First-principles data

According to PBEsol, bcc Nb (110) (18.7 Å film) has an E_vac − EF of 4.63 eV. In the lab, it shows a work function of 4.63 eV ((110) face).
According to LDA, FeCo (110) (Pm-3m, cubic) (8.0 Å film) has an E_vac − EF of 4.90 eV.
According to PBEsol, a (110) film of CdSe (about 8 Å thick) has an E_vac − EF of 5.02 eV.
At the optB86b-vdW level, the (001) surface of CdO (Fm-3m) (7.2 Å film) shows an E_vac − EF of 5.19 eV.
According to LDA, the (100) surface of TiSe (Pnma) (16.0 Å film) (remark: doubtful: the cells may differ in a second way, such as a distortion that only some of them made, so their differences needn't come from the stated change) has an E_vac − EF of 5.00 eV.
At the LDA level, the (111) surface of NiSi2 (Fm-3m) (15.6 Å film) shows an E_vac − EF of 4.76 eV. In experiments on NiSi2 (Fm-3m), the work function is 5.03 eV.
At the PBEsol level, WN2 (11-20) (P63/mmc, hexagonal) (5.8 Å film) shows an E_vac − EF of 4.06 eV.
According to PBEsol, the (001) surface of orthorhombic PtSi (Pnma) (11.9 Å film) has an E_vac − EF of 4.77 eV. Measurements on PtSi (Pnma) find a work function of 4.97 eV.